DFT results

1. ZrSb$_2$O$_6$F$_2$ in P$\bar{3}$m1, No. 164: TPSS (remark: doubtful: it includes the strain energy of another functional's geometry) formation energy from the elements -1.9 eV per atom
2. Ga4P2AsSb in Pmm2: DFT-r2SCAN (remark: doubtful) hole effective mass m$_h$* harmonically averaged over directions 0.162 m₀
3. Al4N3P in P-43m, at 16 GPa: DFT-r2SCAN (remark: without LO-TO splitting) highest-frequency Γ mode without LO–TO splitting 659 cm-1
4. Ca$_3$SeTe$_2$ in P$\bar{3}$m1, No. 164: MS0 atomic volume 31 Å^3/atom
5. MoWSi$_2$ in P2$_1$/m, No. 11: DFT-PBEsol (remark: doubtful) resistivity ρ at 300 K 28 micro-ohm cm
6. Sc$_2$H$_2$O$_2$SeS in Pm, No. 6: mBEEF (remark: doubtful) hole effective mass m$_h$* harmonically averaged over directions 0.790 m₀
7. Nb$_3$TiZr$_4$Ge$_4$ in I$\bar{4}$2m, No. 121: MS-B86bl average DOS within approximately ±0.4 eV of the Fermi level 0.549 states/eV per atom
8. antiperovskite Sr$_3$NSb in Pm$\bar{3}$m, No. 221, under biaxial strain of -3% in the (001) plane, other dimensions fixed: HSE12s theoretical direct gap E$_g$,dir 0.728 eV; vs experiment: unstrained Sr3NSb (Pm-3m): band gap 1.15 eV (powder, diffuse reflectance)
9. GaGe2Sb in I-42d: DFT-r2SCAN (remark: without LO-TO splitting) highest-frequency Γ mode without LO–TO splitting 276 cm-1
10. CaZnGa3 in I-4m2: DFT-PBEsol ab-plane ρ × λ 15.58 10⁻¹⁶ Ω m², out-of-plane (c-axis) ρλ product 37.63 10⁻¹⁶ Ω m², ν (Hill average) 0.245, polycrystalline longitudinal sound velocity 4.553 km/s, speed of sound (shear waves, polycrystal) 2.647 km/s, Debye temperature from elastic constants 329.3 K
11. TiWSe$_3$Te in P3m1, No. 156, (0001)-plane biaxial strain: -4.5%: rVV10 average DOS within approximately ±0.4 eV of the Fermi level 0.449 states/eV per atom, strain energy 41.82 meV atom⁻¹, half-trace of the in-plane stress tensor (compression negative) -6.625 GPa
12. InAgMg$_2$Se$_4$ in I$\bar{4}$2m, No. 121, (100)-plane biaxial strain: +1.5%: DFT-HSE06 atomic volume 28 Å^3/atom